Calculated properties

compound & symmetry & system & theory & remark & result & experiment \\
\hline
wolframite-type ScTaO$_{4}$ & - & (001) plane strained biaxially by -4.5% & PET-MAD-S 1.6+D3(BJ) (machine-learned potential) & - & energy relative to the unstrained cell 50.87 meV/atom; mean in-plane stress, positive in tension -16.72 GPa & - \\
ordered Al$_{0.5}$InGa$_{0.5}$O$_{3}$ & R3 & (0001) plane strained biaxially by -1.5% & MACE-MPA-0 (machine-learned potential) & - & volume 11 Å³ per atom & - \\
MnFe$_{3}$ & Cmmm & - & DFT (PBE) & - & net magnetic moment 1.8 μB per atom & - \\
CoNi$_{2}$Cu & C2/m & (001) plane strained biaxially by +1% & DFT (PBEsol) & - & density of states within about 0.2 eV of the Fermi level 1.083 states/eV per atom; mean Fermi velocity 2.566 10⁵ m/s; spin polarisation near the Fermi level -67.86 %; largest spin moment on one atom 1.663 μB; energy relative to the unstrained cell 2.117 meV/atom; mean in-plane stress, positive in tension 3.153 GPa & - \\
CsCrBr$_{3}$ & C2/m & - & MACE-MPA-0 (machine-learned potential) & - & volume 35 Å³ per atom & CsCrBr3 (P63mc): volume = 32.44 Å³/atom (diffraction) \\
4H-Ag & - & shear strain of +3% between the [0001] and [11$\bar{2}$0] directions & DFT (PBE) & - & mean Fermi velocity 13.21 10⁵ m/s; energy relative to the unstrained cell 0.900 meV/atom; shear stress 0.546 GPa & - \\
HfZr$_{2}$SnSe$_{8}$ & Cm & - & r2SCAN+D3(BJ) & - & density 5.960 g/cm³; mean distance to the nearest neighbour 2.670 Å; lattice constant a 14.00 Å; lattice constant b 3.781 Å; lattice constant c 13.18 Å; β of the conventional cell 117.4 ° & - \\
ordered YSc$_{1.5}$Al$_{0.5}$N$_{3}$ & C2/m & - & WC & doubtful: the gap is so narrow that the bands may be crossed or inverted & calculated band gap 0.1 eV & - \\
ordered Ba$_{0.5}$Sr$_{0.5}$RuO$_{3}$ & Imm2 & - & DFT-LDA & - & spin polarisation near the Fermi level 3.14 %; largest spin moment on one atom 0.584 μB & - \\
SnGeTe2 & R-3m & -0.8% biaxial strain in the (0001) plane & DFT-LDA & - & calculated band gap 0.0 eV & - \\
PtAg$_{3}$ & Pm$\bar{3}$m & - & DFT (PBEsol) & - & lattice constant a 4.009 Å; density 13.37 g/cm³; mean distance to the nearest neighbour 2.834 Å & - \\
ordered GaSe$_{0.5}$S$_{0.5}$ & P$\bar{3}$m1 & ordered P$\bar{3}$m1 structure with 0% unlike-atom pairs & PBE0@PBE & - & calculated band gap 2.6 eV & - \\
rock salt SrO & Fm$\bar{3}$m & - & DFT (PBE) & - & mean electronic relative permittivity 3.804; long-wavelength refractive index (mean over directions) 1.950; birefringence (extraordinary less ordinary index) 0.000 & electronic permittivity = 3.46 (rocksalt), refractive index = 1.871 (at 589 nm) \\
wurtzite GaN & - & - & RPBE & - & lowest optical phonon at the zone centre (negative if imaginary) 132.9 cm⁻¹ & - \\
PbC & R-3m & - & DFT-LDA & - & formation energy 1.0 eV per atom & - \\
cubic SrTiO3 & Pm-3m & +0.8% biaxial strain in the (110) plane & rigid-ion Morse (force field) & - & volume 12 Å³ per atom & unstrained SrTiO3 (Pm-3m): volume = 11.91 Å³/atom (diffraction) \\